crystal	symmetry	system	measured	theory	remark	result
ilmenite NaNbO3	-	-	volume 12.83 Å³/atom (diffraction)	MACE-MPA-0 (machine-learned potential)	-	V/N 13.5 Å^3/atom
TiPN3	Amm2	C substituting for N (next to 1 P), 1 in 18	-	DFT (PBE)	-	calculated HOMO-LUMO energy gap ΔEHL 0.163 eV
ordered Sc0.6In0.4N	-	slab model of the (100) surface, thickness ≈ 9 Å, indexed as {211} in the underlying cubic cell	-	DFT (PBE)	-	VBM depth below vacuum 3.65 eV
monoclinic ordered Ga0.5Al0.5As0.5P0.5	Pm	-	-	HSE06@PBE	-	calculated largest Eg near the Fermi energy 1.985 eV; calculated HOMO-LUMO energy gap ΔEHL 1.985 eV
trigonal ordered W0.5Mo0.5Se1.5Te0.25S0.25	P3m1	-	-	PBE+D3(BJ)	-	harmonic mean of the directional hole effective masses 1.154 mₑ; GH 43.05 GPa; modulus of elasticity (Hill average) 103.0 GPa; second-order elastic constant C11 192.4 GPa; second-order elastic constant C12 38.73 GPa; second-order elastic constant C13 12.97 GPa
tetragonal ordered K0.25Na0.75CuMoN2	I-4m2	-	-	DFT (PBE)	doubtful: the cell and its end members may not have kept one structure	energy relative to the composition-weighted average of KCuMoN2 and NaCuMoN2 in their P-4m2 forms 8.126 meV/atom
H2CdO2	P-3m1	sheet, 4 layers	-	PBE+D3(BJ)	-	conduction band minimum below the vacuum level 2.50 eV
orthorhombic ordered Sc0.75In0.25N	Pmmm	-	-	DFT (PBEsol)	-	calculated largest Eg near the Fermi energy 0.640 eV; calculated HOMO-LUMO energy gap ΔEHL 0.640 eV
monoclinic ordered MoSSe0.5Te0.5	Cm	-	-	DFT-LDA	doubtful	average electron effective mass 0.56 mₑ
monoclinic ordered Zr0.25Ti0.75N	C2/m	(010) surface, thickness t = 4.6 Å	-	DFT (PBE)	doubtful: it includes the strain energy of another functional's geometry	surface energy per unit area 2.74 J m-2
ferroelectric LiTaO3	R3c	-	band gap 4.7 eV	DFT (PBE)	-	calculated largest Eg near the Fermi energy 3.859 eV; calculated HOMO-LUMO energy gap ΔEHL 3.859 eV
tetragonal Nb2TaCN2	I4mm	-	-	r2SCAN meta-GGA	-	cell parameter a 3.133 Å; lattice constant c 13.42 Å; mass density 10.26 g/cm³; avg. NN distance rNN 2.152 Å; minimum nearest-neighbour distance 2.067 Å
Ta2NbC2Si	I4mm	Hf substituting for Nb, 1 in 5	-	DFT (PBE)	-	cell parameter a 3.100 Å; lattice constant c 17.77 Å; avg. dopant–NN distance (5 neighbors) 2.228 Å; relative change in mean atomic volume 0.634 %
rhombohedral YInSSe2	R3m	nanosheet, number of layers: 1	-	PBE+D3(BJ)	-	calculated lowest direct bandgap 2.025 eV
trigonal WTaS3Se	P3m1	arsenic substitutional on selenium, on 1 of 4 sublattice sites	-	DFT-LDA	doubtful	electronic density of states near the Fermi level (within about 0.4 eV) 0.492 states/eV per atom
cubic Fe8CN	Fm-3m	nickel substitutional on iron (14-fold site), x_Ni = 6.25%	-	DFT (PBE)	-	cell parameter a 7.556 Å; avg. dopant–NN distance (2 neighbors) 1.874 Å; relative change in mean atomic volume -0.775 %
Li2AuGe	F-43m	Ag substituting for Au, 1 in 8	-	PBE+D3(BJ)	-	electronic density of states near the Fermi level (within about 0.4 eV) 0.240 states/eV per atom
tetragonal LiAgS	I4/mmm	-	-	DFT (PBE)	-	mass density 3.521 g/cm³; avg. NN distance rNN 2.384 Å; cell parameter a 10.85 Å; lattice constant c 4.707 Å; mean separation ⟨d⟩ between sulfur and its 6 closest neighbors 2.456 Å
AlBNAs	R3m	(11-20) surface, 4.9 Å film	-	DFT (PBEsol)	-	surface energy per unit area 1.33 J m-2
orthorhombic LiFeF4	Cmmm	-	-	DFT (PBE)	not the ground state	E_form -2.42 eV per atom
monoclinic CdSnGe2O7	C2	-	-	DFT (PBE)	-	average electron effective mass 0.23 mₑ
monoclinic Bi3SbS2Te2Se2	Cm	-	-	r2SCAN+D3(BJ)	-	mass density 6.857 g/cm³; avg. NN distance rNN 2.845 Å; cell parameter a 19.96 Å; lattice constant b 4.153 Å; lattice constant c 7.199 Å; angle β between the conventional lattice vectors a and c 95.91 deg
ordered GaSe0.5S0.5	-	nanosheet	-	DFT (PBEsol)	doubtful: it includes the strain energy of another functional's geometry	enthalpy of mixing from the two-dimensional end members GaSe and GaS of the same structure type 2.875 meV/atom
monoclinic ordered Sn0.5Ge1.5SiN4	Pm	neutral germanium vacancy (site 2 of 3), 28-atom supercell, elemental reference states	-	DFT (PBEsol)	-	formation enthalpy 8.87 eV